PBE0 predicts that defect chalcopyrite ZnGa2Se4 (on the r2SCAN structure) has a calculated band gap of 3.15 eV. Experiment gives ZnGa2Se4 (I-4) a band gap of 2.2 eV (defect chalcopyrite, 298 K, approximate).

HSE gives type-I clathrate Ba4Cu3Ge20 a unit-cell parameter a of 10.716 Å. Experimentally, it has a = 10.676 Å (diffraction).

GGA-PBEsol predicts that D03 Mn3Si has a heat of formation of -0.33 eV atom⁻¹. When it is measured, the formation enthalpy is -110.5 kJ/mol (cubic, 298 K).

rev-vdW-DF2 gives Eu [Im-3m, No. 229] an isotropic shear modulus of 9.65 GPa, a polycrystalline Young's modulus E of 24.2 GPa, an isotropic transverse contraction ratio of 0.252, an elastic stiffness c11 of 20.5 GPa, an elastic stiffness c12 of 14.1 GPa and an elastic stiffness c13 of 14.1 GPa. Experiment gives Eu (bcc, Im-3m) a shear modulus of 7.8 GPa (300 K), a Young's modulus of 18.2 GPa and a Poisson's ratio of 0.167.

vdW-DF2 gives LuNi [Pnma] a unit-cell parameter a of 7.016 Å, a lattice parameter b of 4.198 Å and a cell parameter along the c axis of 5.427 Å.

GGA-PBEsol predicts that tephroite (Mn2SiO4) has an isotropic shear modulus of 42.7 GPa, a polycrystalline Young's modulus E of 115 GPa, an isotropic transverse contraction ratio of 0.347, an elastic stiffness c11 of 153 GPa, an elastic stiffness c12 of 91.6 GPa and an elastic stiffness c13 of 86.0 GPa. In the lab, it shows a shear modulus of 54 GPa (olivine, single crystal, 298 K, isotropic average) and a Poisson's ratio of 0.32 (single crystal, 295 K, Brillouin spectroscopy).

r2SCAN+rVV10 predicts that Eu2O2(SO4) [C2/c, No. 15] has a heat of formation of -2.65 eV atom⁻¹.

HSE gives Tl3PS4 [Pnma, No. 62] a unit-cell parameter a of 9.187 Å, a lattice parameter b of 10.965 Å and a cell parameter along the c axis of 9.334 Å. In experiments on it, a = 8.733, b = 10.849, c = 8.959 Å (diffraction, on the paper's own axes).

r2SCANh gives Na3VB6O13 [P212121, No. 19] (on the r2SCAN structure) a calculated band gap of 4.78 eV.

LAK predicts that Heusler Mn2VGa [Fm-3m] has a heat of formation of -0.29 eV atom⁻¹.

BLYP predicts that corundum-type Mg4Ta2O9 [P-3c1, No. 165] has a high-frequency dielectric constant of 3.75.

PBE+D3 gives MgAl2O4 spinel [Fd-3m, No. 227] an elastic stiffness c33 of 263 GPa, an elastic stiffness c44 of 144 GPa and an elastic stiffness c66 of 144 GPa. Measurements on MgAl2O4 (Fd-3m) find a C44 of 154.8 GPa (cubic, single crystal, 298 K).

HSE predicts that Lu [P63/mmc] has a spin moment per Lu atom of 0.35 μ_B.

BEEF-vdW gives Ba3ThSe7 [Imm2, No. 44] a volume per atom of 32.9 Å^3/atom.

GGA-PBE predicts that A15 V3Ge [Pm-3n, No. 223] has a net magnetic moment μ of 0.00 μB per atom.

r2SCAN+D3 predicts that In4(P2S6)3 [P21/c, No. 14] has a heat of formation of -0.50 eV atom⁻¹.

optB86b-vdW predicts that Heusler Ni2MnSn has a spin moment per Ni atom of 0.23 μ_B and a spin moment per Mn atom of 3.49 μ_B.

vdW-DF2 gives Ba3Dy2P4S16 [Pbcn, No. 60] a unit-cell parameter a of 19.723 Å, a lattice parameter b of 10.552 Å and a cell parameter along the c axis of 12.989 Å. Experimentally, it has a = 19.112, b = 10.265, c = 12.602 Å (293 K, diffraction, on the paper's own axes).

revPBE gives YAg [Pm-3m] a unit-cell parameter a of 3.675 Å. In experiments on it, a = 3.62 Å (CsCl type, 298 K).

BLYP gives mullite-type BiMn2O5 an isotropic shear modulus of 64.7 GPa, a polycrystalline Young's modulus E of 164 GPa, an isotropic transverse contraction ratio of 0.270, an elastic stiffness c11 of 139 GPa, an elastic stiffness c12 of 90.4 GPa and an elastic stiffness c13 of 61.6 GPa.

r²SCAN predicts that Pd3Si [Pnma, No. 62] has a unit-cell parameter a of 5.829 Å, a lattice parameter b of 7.549 Å and a cell parameter along the c axis of 5.276 Å. In the lab, it shows a = 5.735, b = 7.555, c = 5.26 Å (diffraction, on the paper's own axes).

vdW-DF2 predicts that TiBr4 [Pa-3, No. 205] has a unit-cell parameter a of 11.456 Å. In the lab, TiBr4 (Pa-3) shows a = 11.27 Å (D1_1 (SnI4 type), diffraction).

r2SCANh gives alpha-CuN3 a high-frequency dielectric constant of 4.46.

BEEF-vdW, with its ensemble's spread gives D0a NbNi3 a heat of formation of -0.29 eV atom⁻¹. In the lab, NbNi3 (Pmmn) shows a formation enthalpy of -130 kJ/mol, or -0.33 eV per atom (give or take 0.049, by calorimetry).

r2SCAN, corrected for spin-orbit coupling gives monoclinic TlGaSe2 a heat of formation of -0.65 eV atom⁻¹.

RPBE gives calcite-type VBO3 [R-3c, No. 167] a heat of formation of -2.15 eV atom⁻¹.

BLYP predicts that green phase BaGd2CuO5 (remark: in its own antiferromagnetic order) has a net magnetic moment μ of 0.00 μB per atom.

revPBE predicts that CaSi2B2O8 [Pnma, No. 62] has a static dielectric constant κ of 8.2. In experiments on CaSi2B2O8 (Pnma), the static permittivity is 6.74 (by parallel-plate capacitance, on a single crystal).

r2SCAN+rVV10 predicts that La5Si3 [I4/mcm, No. 140] has a net magnetic moment μ of 0.11 μB per atom.

optB86b-vdW predicts that cubic Laves phase NbCr2 has a volume per atom of 13.7 Å^3/atom. When it is measured, the volume is 14.13 Å³/atom (diffraction).

LAK gives Ba4Ru3O10 [Cmce, No. 64] (remark: in its own antiferromagnetic order) a net magnetic moment μ of 0.00 μB per atom.

vdW-DF3-opt2 predicts that K2Au2SnS4 [P-1, No. 2] has a volume per atom of 26.5 Å^3/atom. When it is measured, the volume is 26.85 Å³/atom (diffraction).